Simulation summary

PtI4 in Fdd2 was studied in r2SCAN+rVV10 (remark: the magnetic order is undecided), where its largest local moment equals 0.10 μB, its μ0M equals 0.03 T, its abs((N_↑ − N_↓)/(N_↑ + N_↓)) at EF equals 28 % and its magnetic energy difference ΔE = E_other − EFM (lowest-energy other order) equals 1.9 meV per magnetic atom.

Experimentally, Na2SeO4 (Fddd) has a volume of 13.94 Å³/atom (diffraction). Na2SeO4 (sodium selenate) in Fddd was studied in r2SCAN, where its cell volume per atom equals 13.8 Å^3/atom.

Within r2SCAN+rVV10, CuCN2 (copper carbodiimide) in Cmcm is found to have a ρ of 4.07 g/cm³ and a cohesive energy per atom of 5.08 eV per atom.

Within r2SCAN, Re2HfBa3O9 in P-3m1 is found to have a total magnetic moment per atom of 0.00 μB per atom.

Ga2PbO4 in Ama2 was studied in PBE, where its total magnetic moment per atom equals 0.00 μB per atom.

Within HSE06, PdK2Sb2 in Cmcm is found to have a calculated VBM–CBM gap of 1.20 eV.

ordered AuI0.75Cl0.25 in Cmm2 was studied in r2SCAN, where its clamped-ion permittivity ε∞ computed with the r2SCAN functional equals 6.11.

MnIrGe in P63/mmc was studied in r2SCAN, where its largest local moment equals 3.88 μB, its μ0M equals 0.00 T, its abs((N_↑ − N_↓)/(N_↑ + N_↓)) at EF equals 0.0 % and its magnetic energy difference ΔE = E_other − EFM (lowest-energy other order) equals -13.6 meV per magnetic atom.

ScSmP2 in R-3m was studied in r2SCAN, where its shear elastic modulus equals 62.3 GPa and its Young's modulus (Y) equals 153 GPa.

Within r2SCAN, Pb5Mg in P63/mmc is found to have a total magnetic moment per atom of 0.00 μB per atom.

Within HSE06, BeMgH4 in Cmcm is found to have a total magnetic moment per atom of 0.00 μB per atom.

Cr3SnN in Pm-3m was studied in PBE, where its ρ equals 7.74 g/cm³, its decomposition energy (negative if stable) equals 105 meV/atom, its cohesive energy per atom equals 4.29 eV per atom and its N(EF) equals 0.96 per eV per atom.

Fe2LiKO4 in Ama2 was studied in r2SCAN, where its largest local moment equals 3.48 μB, its μ0M equals 0.00 T and its magnetic energy difference ΔE = E_other − EFM (lowest-energy other order) equals -456 meV per magnetic atom.

Within r2SCAN, L21 AlNbRu2 is found to have a total magnetic moment per atom of 0.00 μB per atom.

NaAc3SnS7 in P63 was studied in r2SCANh, where its calculated VBM–CBM gap equals 3.32 eV.

CdKP in P-6m2 was studied in DD-RSH-CAM with spin-orbit coupling, where its offset of the lowest direct gap above the band gap calculated with DD-RSH-CAM equals 0.12 eV.

Within r2SCAN, LiNbIrIn in F-43m is found to have an E_form of -0.52 eV per atom.

TlCuTiF7 in P21 was studied in r2SCAN+U, where its E_form equals -2.77 eV per atom.

Within DD-r2SCANH with spin-orbit coupling, AgTlTeO3 in Iba2 is found to have a calculated VBM–CBM gap of 3.70 eV.

Ru2La2Br in Amm2 (spin polarization neglected) was studied in r2SCAN+rVV10, where its E_form equals -0.79 eV per atom.

FeSrO2F in Ima2 was studied in r2SCAN+U, where its E_form equals -2.73 eV per atom.

schafarzikite-type CoSb2O4 was studied in r2SCAN+U, where its ρ equals 5.60 g/cm³ and its decomposition energy (negative if stable) equals -26 meV/atom.

IrC2O2Cl3 in C2/m was studied in r2SCAN+D4, where its cell volume per atom equals 19.5 Å^3/atom.

KTiMnH7 in C2/m was studied in PBE, where its calculated VBM–CBM gap equals 0.17 eV.